* Ta3P in No. 133: rev-vdW-DF2 average volume per atom 16.3 Å^3/atom [experimental value: volume = 16.16 Å³/atom (diffraction)]
* TaC in No. 225, vacancy-mediated migration of copper, Ta-site species + V_Ta pair, chemical-potential range cut off by elemental precipitation or spontaneous vacancies, stability against other compounds not imposed: PBEsol on r2SCAN geometries (remark: the same calculation in r2SCAN missed its lab check; diffusion in real samples may be far faster) diffusion activation energy at the equilibrium vacancy concentration under Ta-rich conditions 7.63 eV, diffusion activation energy at the equilibrium vacancy concentration under C-rich conditions 7.20 eV